First-principles data

body-centered orthorhombic BeH2 by HSE06+D3 -> length of lattice vector a 3.960 angstrom, lattice constant b 8.718 angstrom, c 7.486 angstrom; vs lab value: a = 4.16, b = 9.082, c = 7.707 Å (diffraction, on the paper's own axes)
A15 Nb3Sn (Pm-3n) by B3LYP -> length of lattice vector a 5.341 angstrom; vs lab value: a = 5.291 Å (cubic, single crystal, 293 K, X-ray diffraction)
rutile SnO2 (P4_2/mnm) by optB88-vdW -> length of lattice vector a 4.801 angstrom, c 3.239 angstrom; vs lab value: a = 4.737, c = 3.185 Å (tetragonal)
Ni3S2 (R32) by rev-vdW-DF2 -> vL 5.91 km/s, transverse sound speed cT 3.08 km/s, θ_Debye 432 K
pyrophanite (MnTiO3) (R-3) by optB86b-vdW -> length of lattice vector a 5.107 angstrom, c 14.171 angstrom; vs lab value: a = 5.14, c = 14.36 Å (E2_2 (ilmenite type))
ErFeO3 orthoferrite, at the r2SCAN-D3 optimized geometry by DFT-HSE06 (remark: on the structure from r²SCAN+D3, of the electrons alone, at long wavelengths) -> refractive index (RI) 2.23, optical anisotropy Δn 0.0574
rock-salt SrSe by DFT-PBE -> TO(Γ) frequency 127 1/cm; vs lab value: zone-centre TO phonon 141 cm⁻¹
Na2Zn3(SeO3)4 (C2/c) by DFT-PBEsol -> length of lattice vector a 12.230 angstrom, lattice constant b 6.649 angstrom, c 14.681 angstrom, beta 90.25 °